Calculated properties

According to HSE06 hybrid DFT, La3ScO6 (Amm2) has a theoretical widest gap near the Fermi level of 5.115 eV and a theoretical gap between filled and empty levels of 5.115 eV.
According to PBE0@PBE, the Sn_{Nb} defect in monoclinic AlNbO4 (doped with 25% tin) has a theoretical widest gap near the Fermi level of 3.327 eV, a theoretical gap between filled and empty levels of 2.842 eV, a net spin moment of the cell of 1 μB and a largest spin moment on one atom of 0.415 μB.
At the HSE06 hybrid DFT level, the H_{O} defect (next to 5 Li and 1 U) in tetragonal Li4UO5 (I4/m, No. 87) (sublattice concentration 1/20) (remark: doubtful) shows a theoretical widest gap near the Fermi level of 1.706 eV.
At the HSE06@PBE level, the neutral V_{O} defect (site 3 of 4) in monoclinic Sn2SiGeO8 (C2, No. 5) (24-atom supercell) shows a theoretical widest gap near the Fermi level of 4.115 eV and a theoretical gap between filled and empty levels of 4.115 eV.
According to r2SCAN meta-GGA, the Hg_{Cu} defect in tetragonal Cu2GaAlTe4 (I-42m, No. 121) (sublattice concentration 1/8) has a theoretical widest gap near the Fermi level of 0.430 eV and a theoretical gap between filled and empty levels of 0.000 eV. In experiments on Cu2GaAlTe4 (alloy, I-42d), the band gap is 1.45 eV (nanostructure).
According to r2SCAN+rVV10, a neutral P vacancy in TaPO5 (P4/nmm) (28-atom cell) has a theoretical widest gap near the Fermi level of 1.929 eV and a theoretical gap between filled and empty levels of 0.156 eV.
At the HSE06 hybrid DFT level, the neutral V_{O} defect (site 2 of 3) in double perovskite Sc2MnNiO6 (40-atom supercell) (remark: not the ground state) shows a theoretical widest gap near the Fermi level of 1.490 eV, a theoretical gap between filled and empty levels of 1.490 eV, a net spin moment of the cell of 20 μB and a largest spin moment on one atom of 3.602 μB.
According to HSE06 hybrid DFT, the Al_{Zn} defect in tetragonal CdZnSn2As4 (I-4, No. 82) (sublattice concentration 1/5) has a theoretical widest gap near the Fermi level of 0.410 eV and a theoretical gap between filled and empty levels of 0.000 eV.
According to HSE06 hybrid DFT, the Ag_{Zn} defect in lithium niobate-type ZnGeO3 (sublattice concentration 1/14) has a theoretical widest gap near the Fermi level of 1.520 eV, a theoretical gap between filled and empty levels of 1.345 eV, a net spin moment of the cell of 1 μB and a largest spin moment on one atom of 0.508 μB.
According to ωB97X, thortveitite-type Sc2Ge2O7 (C2/m) has a theoretical widest gap near the Fermi level of 11.40 eV and a theoretical gap between filled and empty levels of 11.40 eV.
At the HSE06 hybrid DFT level, the N_{P} defect in tetragonal InGa3P2As2 (P-4m2, No. 115) (sublattice concentration 1/8) shows a theoretical widest gap near the Fermi level of 0.863 eV and a theoretical gap between filled and empty levels of 0.863 eV.
According to HSE06 hybrid DFT, the N_{O} defect (site 1 of 8) in rhombohedral MgAl10O16 (R3m, No. 160) (sublattice concentration 1/16) has a theoretical widest gap near the Fermi level of 4.039 eV, a theoretical gap between filled and empty levels of 1.943 eV, a net spin moment of the cell of 1 μB and a largest spin moment on one atom of 0.537 μB.